DFT results

At the r2SCANh level, Ba3CdO9Ta2 (P-3m1, no. 164) shows a volume of 14 Å³ per atom.
According to DFT-r2SCAN, Cu4FeNaO8 (F-43m, no. 216) has a volume of 10 Å³ per atom.
According to DFT-r2SCAN, BaRh2Sb2 (P4/nmm, no. 129) (treated as non-magnetic) has a volume of 23 Å³ per atom.
Experimentally, N4O3S4 (P21/c) has a volume of 16.30 Å³/atom (diffraction). At the r2SCAN+D4 level, N4O3S4 (Cm, no. 8) shows a volume of 18 Å³ per atom.
According to r2SCAN+rVV10, AgIn3Sb2Te2 (P-4m2, no. 115) (treated as non-magnetic) has a volume of 34 Å³ per atom.
At the DFT-r2SCAN level, CuInPtZr (F-43m, no. 216) shows a volume of 17 Å³ per atom.
At the DFT-PBE level, CrIrO4 (P-42_1m, no. 113) shows a volume of 10 Å³ per atom.
According to r2SCAN+D3, C4H10O3Se3 (P1, no. 1) has a volume of 12 Å³ per atom.